| compound | space group | system | experiment | theory | remark | result |
|---|---|---|---|---|---|---|
| Ni-Ag-In compound NiAgIn4 | P4/mmm | at 1.5 GPa | - | r²SCAN | - | density of states within about 0.2 eV of the Fermi level 0.351 states/eV per atom |
| magnesium metastannate | P21/m | - | - | HSE06+D3 | - | theoretical smallest direct gap 3.415 eV |
| molybdenum(IV) sulfide | R-3m | - | MoS2 (R3m): volume = 17.68 Å³/atom (diffraction) | rVV10 | - | volume 18 Å³ per atom |
| Sc-Ag-Ga compound Sc3AgGa2 | P4/mmm | - | - | r2SCAN+D3(BJ) | - | volume 19 Å³ per atom |
| ordered Si0.25Ge0.75 | I-42d | - | - | r²SCAN | - | formation energy 0.0 eV per atom |
| zirconium monosulfide | P4/nmm | +1.6% biaxial strain in the (110) plane, other dimensions held | - | PBEsol | doubtful | mean Fermi velocity 4.882 10⁵ m/s |
| ordered CuIn0.5Al0.5S2 | I-42m | - | - | r²SCAN | - | theoretical band gap 0.9 eV |
| rubidium vanadium chloride (RbVCl6) | F-43m | - | - | MACE-MPA-0 (machine-learned potential) | - | shear modulus (Hill average) 2.12 GPa; Young's modulus (Hill average) 5.62 GPa; elastic constant C11 6.78 GPa; elastic constant C12 4.52 GPa; elastic constant C44 3.24 GPa; Poisson's ratio (Hill average) 0.323 |
| scandium yttrium aluminum nitride (Sc2YAl2N5) | R3m | +3% biaxial strain in the (0001) plane | - | PET-OMat-S+D3(BJ) (machine-learned potential) | - | energy relative to the unstrained cell 27.58 meV/atom; mean in-plane stress, positive in tension 13.10 GPa |
| MgZn4Se5 | I-4m2 | -4.5% biaxial strain in the (001) plane, other dimensions held | - | vdW-DF2 | - | energy relative to the unstrained cell 37.46 meV/atom; mean in-plane stress, positive in tension -5.565 GPa |
| CdSc2SiN4 | I-42m | at 10 GPa | - | PET-MAD-S 1.6 (machine-learned potential) | without LO-TO splitting | highest zone-center phonon frequency 842 cm⁻¹ |
| Mg-Pt-Co compound MgPt2Co | C2/m | - | - | PBEsol | - | theoretical band gap 0.0 eV |
| MgZnO2 | P4/mmm | +0.5% uniaxial strain along [110] | MgZnO2 (alloy, P63mc): band gap = 4.5 eV (film) | SCAN+rVV10 | - | theoretical smallest direct gap 3.649 eV |
| barium platinum selenide (BaPtSe) | P63/mmc | on the lattice of BaPtTe | - | r²SCAN | - | mean distance to the nearest neighbour 2.982 Å; mean distance from the Se site to its 3 nearest neighbours 2.694 Å |
| divanadium carbide | R-3m | - | - | PBEsol | without LO-TO splitting | highest zone-center phonon frequency 739 cm⁻¹ |
| Mg-Zr-Ir-In compound MgZrIrIn | F-43m | +1.5% biaxial strain in the (001) plane | - | PBEsol on HSE06 bands with spin–orbit coupling | - | electron mobility at 300 K (mean over directions) 40.38 cm²/(V s); electron mobility at 300 K (in the strained plane, on average) 38.49 cm²/(V s); electron mobility at 300 K (normal to the strained plane) 44.17 cm²/(V s); hole mobility at 300 K (mean over directions) 90.15 cm²/(V s); hole mobility at 300 K (in the strained plane, on average) 89.41 cm²/(V s); hole mobility at 300 K (normal to the strained plane) 91.62 cm²/(V s) |